Calculated properties

lead chlorapatite (Pb₅P₃O₁₂Cl) by r²SCAN → cell volume per atom 15.2 Å3/atom [experiment: volume 15.14 Å³/atom (diffraction)]